Computed values

According to RPBE+D3, the (010) ordered Mg0.5Zn0.5O surface (#12) (d_slab = 7.5 Å) has an ionization energy of 4.56 eV. At the PBE level, a nanosheet of CdI2-type HfSe2 (2 layers thick) shows an ionization energy of 5.62 eV. At the PBE level, a (10-10) film of GeTe (about 7 Å thick, with S for the outermost Te) shows an ionization energy of 4.88 eV. According to PBE, the (11-20) surface of Cd5SeTe4 (R3m) (4.6 Å film) has an ionization energy of 5.48 eV. At the HSE06 level, a nanosheet of rhombohedral Bi2Se3 (#166) (1 ML) shows an ionization energy of 6.37 eV. Measurements on CsCl (Pm-3m) find an ionisation energy of 7.71 eV (photoelectric threshold). According to LDA, the (110) B2 CsCl surface (d_slab = 11.2 Å) has an ionization energy of 5.68 eV. At the LDA level, a nanosheet of SnPtS2Se2 (#12) (1 ML) shows an ionization energy of 5.62 eV. At the PBE level, the (11-20) Al2CS surface (#160) (d_slab = 6.8 Å) shows an ionization energy of 4.06 eV. According to PBEsol, the (010) ordered Ga0.2Al0.8As surface (#8) (d_slab = 8.0 Å) has an ionization energy of 5.32 eV. As measured, PbTe (Fm-3m) has an ionisation energy of 5 eV (sum of gap and electron affinity). At the WC level, the (001) surface of rock-salt PbTe (Fm-3m) (16.1 Å film) shows an ionization energy of 4.55 eV. According to PBE+D3(BJ), the (11-20) surface of CuPt-ordered InGaAs2 (R3m) (8.3 Å film) has an ionization energy of 4.94 eV. According to LDA, a sheet of As2Se3 has an ionization energy of 5.29 eV. At the revTPSS level, a (110)-oriented film of InAs (indium arsenide) (≈9 Å thick, As → Sb substitution at the outermost As sites) shows an ionization energy of 4.47 eV. At the LDA level, a nanosheet of 2H-WTe2 (1 ML) shows an ionization energy of 4.94 eV. According to HSE06@PBE, the (100) monoclinic Ga2O3 surface (d_slab = 6.0 Å) has an ionization energy of 8.40 eV. According to PBE+D3(BJ), a sheet of MgIn2Se4 (R-3m) (2 layers) has an ionization energy of 5.30 eV. At the LDA level, the (11-20) wurtzite InN surface (#186) (d_slab = 7.0 Å) shows an ionization energy of 5.61 eV. Experimentally, SrTiO3 (cubic perovskite, Pm-3m) has an ionisation energy of 7.5 eV ((001) face, photoelectron spectroscopy). At the PBE level, the (100) tetragonal SrTiO3 surface (d_slab = 11.1 Å) shows an ionization energy of 6.18 eV. According to r2SCAN, the (100) surface of Sr2TiSnO6 (I4/m) (11.3 Å film) has an ionization energy of 6.54 eV. At the PBE+D3(BJ) level, a nanosheet of ordered In0.5Ga0.5Se0.5Te0.5 (#160) (1 ML) (remark: doubtful) shows an ionization energy of 5.12 eV. At the TPSS level, the (110) rock-salt LiCl surface (d_slab = 14.3 Å) shows an ionization energy of 6.76 eV. According to WC, the (11-20) ordered Mg0.5Zn0.5S0.75Se0.25 surface (#156) (d_slab = 5.9 Å) has an ionization energy of 5.91 eV. According to revTPSS, the (10-10) intermetallic LiBaBi surface (#189) (d_slab = 14.5 Å) has an ionization energy of 2.56 eV. According to r2SCAN, the (110) SnSSe surface (#109) (d_slab = 5.3 Å) has an ionization energy of 5.70 eV.